With DFT (PBE), we obtain for the (11-20) surface of rhombohedral NRu2 (R-3m) (5.5 Å film) a workfunction of 5.6 eV.

With PBE+D3(BJ), we obtain for a 2D form of monoclinic Te4TiZr (P2/m) (1 layer) an average nearest-neighbor distance of 2.799 Å, a vertical distance between the top and bottom atoms of 3.644 Å, a unit-cell parameter a of 3.771 Å and a unit-cell edge length b of 6.578 Å.

With r2SCAN+SOC, we obtain for the (110) surface of cubic Ru2ScTa (Fm-3m) (8.9 Å film) (remark: doubtful: it includes the strain energy of another functional's geometry) a γ_surf of 2.5 J/m^2.

Experiment gives bulk MgSiN2 (wurtzite-type superstructure, orthorhombic, Pna21) a band gap of 5.6 eV (powder, X-ray absorption and emission spectroscopy). Calculations on the (11-20) surface of trigonal magnesium silicon nitride (MgSiN2) (P3m1) (6.2 Å film) with HSE06@PBE yield a calculated energy band gap of 3.1 eV.

Calculations on MgCd3HgTe5 (Imm2) with DFT (PBE) yield an E_form of -0.5 eV per atom.

With rev-vdW-DF2, we obtain for monoclinic Ge7SSe5SnTe2 (Pm) a crystal density of 5.459 g/cm3, an average nearest-neighbor distance of 2.615 Å, a unit-cell parameter a of 8.813 Å, a unit-cell edge length b of 3.996 Å, a lattice parameter c of 12.13 Å and a β (conventional cell) of 111.2 °.

In experiments on ZrC (Fm-3m), the work function is 3.8 eV. With WC, we obtain for the (001) surface of rock-salt ZrC (Fm-3m) (14.1 Å film) a workfunction of 4.1 eV.

With DFT-LDA, we obtain for Al substituting for Be in Be3P2 (Ia-3) (1 in 24) (remark: doubtful: it includes the strain energy of another functional's geometry) a substitution energy of 1.2 eV.

Measurements on SiC (F-43m) find a band gap of 2.2 eV (β (cubic, diamond-type)). With HSE03, we obtain for 3C-carborundum a calculated largest Eg near the Fermi energy of 2.027 eV and a calculated HOMO-LUMO energy gap ΔEHL of 2.027 eV.

With DFT (PBE), we obtain for the (001) surface of orthorhombic N5Nb3 (Cmcm) (10.3 Å film) a γ_surf of 1.3 J/m^2.

With DFT (PBE), we obtain for a neutral O vacancy defect (site 1 of 3) in orthorhombic HfO8Ti3 (Cmmm) (24-atom cell) a calculated largest Eg near the Fermi energy of 2.473 eV and a calculated HOMO-LUMO energy gap ΔEHL of 0.000 eV.

Calculations on Pb substituting for Ga in A15 Nb3Ga (Pm-3n) (1 in 8) with DFT (PBEsol) yield a substitution energy of 1.1 eV.

With DFT (PBE), we obtain for the (11-20) surface of rhombohedral GaInMgO4 (R3m) (5.1 Å film) an E_vac − E_CBM of 4.3 eV.

Calculations on Sn2BiNbO6 (R3) with rev-vdW-DF2 yield an E_form of -1.8 eV per atom.

Calculations on trigonal S2Se4Sn3 (P-3m1) with r2SCAN meta-GGA yield a calculated largest Eg near the Fermi energy of 0.924 eV and a calculated HOMO-LUMO energy gap ΔEHL of 0.924 eV.

With DFT (PBEsol), we obtain for the (11-20) surface of trigonal Co2NiSi6 (P-3m1) (5.7 Å film) an electronic DOS in a window of about ±0.2 eV centered on the Fermi energy of 0.531 states/eV per atom.